First-principles data

* trigonal LaTiTaO<sub>6</sub> (P312): hybrid DFT (HSE06) calculated energy gap 5.18 eV
* monoclinic InSbS<sub>4</sub> (P2/m): HSE06+D3 wavenumber of the most intense Raman band calculated with HSE06 332 cm-1, dS/dΩ of the strongest Raman line with ω > 50 cm⁻¹ (HSE06) 10825.5 10⁻⁹ per cm and steradian, HSE06 Raman efficiency summed over all non-longitudinal modes above 50 cm⁻¹ 14659.7 10⁻⁹ per cm and steradian, strongest-peak-to-total Raman area ratio A<sub>peak</sub>/A<sub>total</sub> (HSE06) 74 %, highest Γ-point phonon frequency without LO–TO splitting (HSE06) 358 cm-1
* SeCl2 (P212121): hybrid DFT (HSE06) calculated energy gap 2.52 eV
* trigonal BaGeTeO<sub>6</sub>(10-11) slab (P312): DFT (r2SCAN) (remark: may be polar) E<sub>surf</sub> 0.90 J/m²
* orthorhombic Rb<sub>5</sub>AlO<sub>4</sub> (Pbca): Boltzmann equation in r2SCAN off-diagonal share of κ<sub>lat</sub> at 300 K with the r2SCAN meta-GGA 45 %, mode-averaged phonon linewidth normalized by frequency at 300 K with the r2SCAN meta-GGA 5.0 %
* RbTeO3 (I4mm), (213) surface: DFT (r2SCAN) E<sub>surf</sub> 0.29 J/m²
* GaSi4As (P63mc): r2SCAN+rVV10 shear modulus 61 GPa, Young's modulus (Y) 149 GPa
* trigonal TbInF<sub>4</sub> (P3m1): DFT (r2SCAN) electronic contribution to the dielectric constant from r2SCAN 3.24
* triclinic B<sub>4</sub>O<sub>3</sub>N<sub>2</sub> (P1): hybrid DFT (HSE06) calculated direct gap E<sub>g</sub>^dir 6.41 eV
* Cs4Cd2GeSiTe8 (Pca21), (100) surface: r2SCAN+rVV10 (remark: perhaps lowered by a distortion) E<sub>surf</sub> 0.35 J/m²
* rhombohedral Au<sub>3</sub>AsS<sub>3</sub> (R3c), temperature: 600, bands: hse06, carriers: electrons, doping: 19: r2SCAN's bands fitted to HSE06's (with spin-orbit coupling) E<sub>g</sub> used (HSE06+SOC) 2.16 eV
* trigonal Y<sub>3</sub>CN (P3m1): DFT (r2SCAN) density 4.93 g/cm³, cohesive energy per atom 5.95 eV atom⁻¹, DOS(E<sub>F</sub>) 0.294 per eV per atom
* SbSe2 (C2/m): r2SCAN+rVV10 density 5.64 g/cm³, decomposition energy ΔE<sub>d</sub> (compound minus competing phases) -2 meV/atom, cohesive energy per atom 2.98 eV atom⁻¹
* m-hafnium oxide, wavelength: 208, thickness: 1200, diameter: 40, bias: 3, gap: HSE06, bands: semilocal: a photodiode's simulation (drift-diffusion, with HSE06's gap and AMSET on r2SCAN's bands) bandwidth (BW) as a photodiode 4.78 GHz, quantum efficiency under 208 nm illumination 95 %, bandwidth-efficiency product 4.54 GHz, saturation current density J<sub>sat</sub> 1943.9 A/cm²
* tetragonal PbGe<sub>4</sub>Si<sub>3</sub> (I-42m): r2SCAN+rVV10 density 5.21 g/cm³, decomposition energy ΔE<sub>d</sub> (compound minus competing phases) 115 meV/atom, cohesive energy per atom 4.11 eV atom⁻¹
* MnCoRhGa (F-43m): DFT (r2SCAN) maximum local moment m<sub>max</sub> 3.67 Bohr magnetons, magnetisation μ<sub>0M</sub> 0.00 T, unsigned degree of spin polarisation at E<sub>F</sub> 0.00 %, energy of the lowest non-ferromagnetic order relative to the ferromagnetic state -4 meV per magnetic atom; vs expt.: MnCoRhGa (alloy, Fm-3m): saturation moment per atom = 0.8475 μB (5 K, SQUID magnetometry)